tetragonal V<sub>3</sub>Cr<sub>5</sub> (P4/mmm, #123)
functional: mBEEF
formation energy: 0.1 eV per atom

InGa3Te3Se (P3m1), +1.5% biaxial strain in the (0001) plane
functional: LDA
energy relative to the unstrained cell: 3.515 meV/atom
mean in-plane stress, positive in tension: 1.288 GPa

Ca4Fe (Pm-3m), on the lattice of Ca4Pt
functional: PBEsol
lowest optical phonon at the zone centre (negative if imaginary): 53.12 cm⁻¹

SrCO3 (R3m), -1.5% uniaxial strain along [0001]
functional: r2SCAN
energy relative to the unstrained cell: 0.590 meV/atom
uniaxial stress, positive in tension: -0.641 GPa

triclinic AgPbBr<sub>3</sub> (P1, #1)
functional: r2SCAN
volume: 37 Å³ per atom

NiC2N2Se2 (C2/m)
functional: rVV10
bulk modulus: 27 GPa

MgAs2 (I4122)
functional: SCAN
formation energy: -0.4 eV per atom

monoclinic Pt<sub>2</sub>Te<sub>2</sub>SeS (Pm, #6)
functional: PET-OMat-S (machine-learned potential)
volume: 23 Å³ per atom

Mg2MnRuAl2 (Cmmm)
functional: PBEsol
density of states within about 0.4 eV of the Fermi level: 0.599 states/eV per atom
spin polarisation near the Fermi level: -35.83 %
highest zone-centre vibration of the computed cell: 388.5 cm⁻¹
largest spin moment on one atom: 2.727 μB
energy of mixing from MgRuAl and MgMnAl in the Pmmm structure: -16.51 meV/atom

monoclinic Pb<sub>3</sub>SnSe<sub>4</sub> (C2/m, #12)
functional: PBEsol
volume: 28 Å³ per atom

rhombohedral AgZnSH (R-3m, #166)
functional: PBEsol
lowest optical phonon at the zone centre (negative if imaginary): -73.03 cm⁻¹
mean electronic relative permittivity: 9.380
long-wavelength refractive index (mean over directions): 3.063
birefringence (extraordinary less ordinary index): 0.078

hexagonal SrPt<sub>5</sub> (P6/mmm, #191)
functional: LDA
density of states within about 0.2 eV of the Fermi level: 0.625 states/eV per atom

hexagonal HfNbP (P-62m, #189)
functional: PBEsol
elastic constant C33: 306.2 GPa
elastic constant C44: 121.8 GPa
Poisson's ratio (Hill average): 0.290
longitudinal speed of sound in a polycrystal: 5.563 km/s
transverse speed of sound in a polycrystal: 3.028 km/s
elastic Debye temperature: 396.4 K

tetragonal RhIn<sub>6</sub> (P4/mmm, #123)
functional: HSE06
density of states within about 0.2 eV of the Fermi level: 0.411 states/eV per atom

Ag4SrP2 (R-3m)
functional: AM05
density of states within about 0.2 eV of the Fermi level: 0.114 states/eV per atom

orthorhombic Ba<sub>3</sub>SrHf<sub>4</sub>O<sub>12</sub> (Amm2, #38), biaxial ε<sub>∥</sub> = +1.2%, (001) plane
functional: PET-MAD-S 1.6 (machine-learned potential)
volume: 15 Å³ per atom

Sn2GeSi5 (P3m1), +1.6% biaxial strain in the (0001) plane, other dimensions held
functional: PET-OMat-S (machine-learned potential)
lowest optical phonon at the zone centre (negative if imaginary): 44.35 cm⁻¹

tetragonal Hf<sub>2</sub>ZrRh (P4/mmm, #123)
functional: rSCAN
volume: 20 Å³ per atom

orthorhombic TaPt<sub>2</sub> (Immm, #71), under 3 GPa pressure
functional: r2SCAN
density of states within about 0.2 eV of the Fermi level: 0.489 states/eV per atom
mean Fermi velocity: 6.443 10⁵ m/s

trigonal TiSi<sub>3</sub>C<sub>4</sub> (P3m1, #156), +2.4% [1-100] uniaxial strain, lateral dimensions fixed
functional: LDA
computed band gap: 0.9 eV

rhombohedral Al<sub>5</sub>As<sub>2</sub>Sb<sub>3</sub> (R-3m, #166)
functional: PBEsol
remark: without LO-TO splitting
highest zone-center phonon frequency: 285 cm⁻¹

wurtzite GaAs (P6<sub>3</sub>mc, #186), biaxial ε<sub>∥</sub> = -3%, (11-20) plane
functional: GFN1-xTB (tight binding)
remark: without LO-TO splitting
highest zone-center phonon frequency: 236 cm⁻¹
observed: GaAs (P63mc): highest zone-centre phonon = 267 cm⁻¹ (nanostructure, Raman scattering at room temperature)

tetragonal Ba<sub>5</sub>Au<sub>2</sub>O<sub>8</sub> (I4/mmm, #139)
functional: HSE06
computed band gap: 2.9 eV

9R-BaRuO<sub>3</sub> (R-3m, #166), +1.6% [0001] uniaxial strain, lateral dimensions fixed
functional: PBEsol
lowest optical phonon at the zone centre (negative if imaginary): 46.13 cm⁻¹

cubic Mg<sub>2</sub>Si, biaxial ε<sub>∥</sub> = -2%, (111) plane
functional: PBEsol+D3(BJ)
remark: without LO-TO splitting
highest zone-center phonon frequency: 324 cm⁻¹
observed: unstrained Mg2Si (Fm-3m): highest zone-centre phonon = 267 cm⁻¹ (at 300 K)

monoclinic CsKH<sub>4</sub>N<sub>2</sub> (Pm, #6)
functional: RPA@r2SCAN
remark: doubtful: it includes the strain energy of another functional's geometry
formation energy: -0.3 eV per atom

trigonal CoNiCuSn<sub>2</sub> (P3m1, #156), biaxial ε<sub>∥</sub> = +2%, (11-20) plane
functional: r2SCAN
density of states within about 0.2 eV of the Fermi level: 0.563 states/eV per atom
energy relative to the unstrained cell: 8.376 meV/atom
mean in-plane stress, positive in tension: 4.105 GPa

trigonal GeSi<sub>2</sub> (P3m1, #156), +2.4% axial strain in the [0001] direction
functional: GFN1-xTB (tight binding)
volume: 23 Å³ per atom

tetragonal NbTiZnIn (P4mm, #99)
functional: HISS
density of states within about 0.2 eV of the Fermi level: 0.370 states/eV per atom
mean Fermi velocity: 5.338 10⁵ m/s

CaZnAl (C2/m)
functional: GAM
volume: 21 Å³ per atom

monoclinic CsVSe<sub>2</sub> (C2/c, #15)
functional: PBEsol
bulk modulus: 18 GPa

rhombohedral Ir<sub>4</sub>Cu<sub>3</sub> (R3, #146), under 10 GPa pressure
functional: HSE06
lowest optical phonon at the zone centre (negative if imaginary): 110.2 cm⁻¹